DFT results

[LDA] rock-salt SrTe in Fm-3m: cell volume per atom = 34.7 Å3/atom
[PET-OMat-S (machine-learned potential)] marcasite-type RuAs₂: cell volume per atom = 17.2 Å3/atom [lab value: volume = 16.61 Å³/atom (diffraction)]
[rigid-ion Morse (force field)] zincite (ZnO), -0.75% biaxial strain in the (0001) plane: cell volume per atom = 11.6 Å3/atom [lab value: unstrained ZnO (P63mc): volume = 11.90 Å³/atom (293 K, diffraction)]
[WC] AuCu3-type ScIn₃ in Pm-3m, cubic: cell volume per atom = 22.1 Å3/atom [lab value: volume = 22.18 Å³/atom (diffraction)]
[PBEsol] cubic Li₃Sb, +0.8% uniaxial strain along [110]: cell volume per atom = 17.2 Å3/atom [lab value: unstrained Li3Sb (Fm-3m): volume = 17.64 Å³/atom (diffraction)]
[SevenNet-0 (machine-learned potential)] tetragonal GaAlP₂ in P-4m2, tetragonal, +1% biaxial strain in the (001) plane: cell volume per atom = 21.0 Å3/atom
[PET-OMat-S (machine-learned potential)] RbYS2 in R-3m, -1% biaxial strain in the (0001) plane: cell volume per atom = 27.3 Å3/atom [lab value: unstrained RbYS2 (R-3m): volume = 26.95 Å³/atom (302 K, diffraction)]
[PBE] trigonal Nb₂Mo in P-3m1, trigonal: cell volume per atom = 17.2 Å3/atom
[r2SCAN] rhombohedral RbO₃I in R3m, rhombohedral: cell volume per atom = 18.6 Å3/atom [lab value: RbO3I (Pm-3m): volume = 18.47 Å³/atom (diffraction)]
[PET-MAD-S 1.6 (machine-learned potential)] rutile SnO₂, -0.5% uniaxial strain along [001]: cell volume per atom = 12.1 Å3/atom [lab value: unstrained SnO2 (P42/mnm): volume = 11.91 Å³/atom (diffraction)]
[AM05] rhombohedral GeTe, at 3 GPa: cell volume per atom = 24.8 Å3/atom [lab value: GeTe (Fm-3m) at ambient pressure: volume = 26.81 Å³/atom (diffraction)]
[LDA] YRu2P2 in I4/mmm: cell volume per atom = 15.0 Å3/atom